First-principles data

Formula	Symmetry	System	Theory	Remark	Result	measured
La2S2HF	Ama2	-	PET-MAD-S 1.6+D3(BJ) (machine-learned potential)	-	Hill shear modulus 44.09 GPa; Young's modulus (Voigt–Reuss–Hill average) 112.4 GPa; ω_max(Γ) of the simulation cell 1059 cm^-1; E − E(P-6m2 ordering) 0.439 meV atom⁻¹; Poisson's ratio ν_H in the Hill approximation 0.275; longitudinal sound velocity v_l (polycrystalline) 5.135 km s⁻¹	-
Zr6GeBi2	P-62c	-	MACE-MPA-0 (machine-learned potential)	-	Hill shear modulus 51.32 GPa; Young's modulus (Voigt–Reuss–Hill average) 132.4 GPa; ω_max(Γ) of the simulation cell 222.2 cm^-1; ΔE relative to the P-62m ordered structure (50% unlike pairs) 135.2 meV atom⁻¹; Poisson's ratio ν_H in the Hill approximation 0.290; longitudinal sound velocity v_l (polycrystalline) 4.525 km s⁻¹	-
AgFe2SbTe4	#39	under biaxial strain of +1.2% in the (001) plane	GGA-PBEsol	-	length of lattice vector a 8.809 angstrom; lattice parameter b 8.885 angstrom; unit cell dimension c 11.92 angstrom; theoretical density 6.066 g/cc; mean NN distance 2.580 angstrom; minimum distance from Fe to its nearest neighbors 2.504 angstrom	-
C6H8S4	#1	4 GPa	r²SCAN+D3(BJ)	-	computed lowest direct bandgap 2.182 eV	-
IrCu	#221	-	HSE	-	C44 188.8 GPa; highest spin moment of any atom 0.931 μB; Poisson's ratio ν_H in the Hill approximation 0.357	-
LaY2Sc3O9	#8	-	mBJ	-	electron effective mass 1.44 m0	-
MgV2B6	P6/mmm	-	PET-MAD-S 1.6 (machine-learned potential)	-	C44 166.3 GPa; Poisson's ratio ν_H in the Hill approximation 0.102; longitudinal sound velocity v_l (polycrystalline) 10.07 km s⁻¹; S-wave velocity of the polycrystalline material 6.700 km s⁻¹; elastic-constant Debye temperature T_D 1083 K	-
ZrNb2WC4	R3m	-	GGA-PBEsol	-	cell volume per atom 11.2 A^3/atom	-
Fe4Co8SiGe3	Pm-3m	-	PET-OMat-S (machine-learned potential)	-	cell volume per atom 11.6 A^3/atom	-
MgAu2Ga	#225	under biaxial strain of +1.6% in the (001) plane	r²SCAN	doubtful: the k-mesh, or the interpolation on it, may be too coarse	elastic strain energy -1.197 meV atom⁻¹; direction-averaged in-plane stress σ_ip (positive for tension) -0.338 GPa	-
Cu2CdSnSe4	Pmm2	+1.5% shear strain between [001] and [010]	LDA	-	computed E_g 0.00 eV	unstrained Cu2CdSnSe4 (I-42m): band gap = 0.89 eV
hexagonal-diamond Ge	-	-	PET-MAD-S 1.6 (machine-learned potential)	-	lowest ω_opt(Γ) (< 0 if imaginary) 60.75 cm^-1	-
SrZrN2	#122	-	GGA-PBEsol	-	cell volume per atom 17.4 A^3/atom	-
HfNiSi3	#10	-	AM05	doubtful: it includes the strain energy of another functional's geometry	ΔE_f -0.65 eV atom⁻¹	-
Mg2RuCu	#123	under biaxial strain of +3% in the (110) plane	SCAN	-	density of states N(E) averaged over approximately E_F ± 0.2 eV 0.465 states/eV per atom; mean Fermi velocity ⟨v_F⟩ 4.487 10⁵ m/s	-
C6H6N2O4S	Cc	at 4.5 GPa	M06-HF	-	computed lowest direct bandgap 8.973 eV	-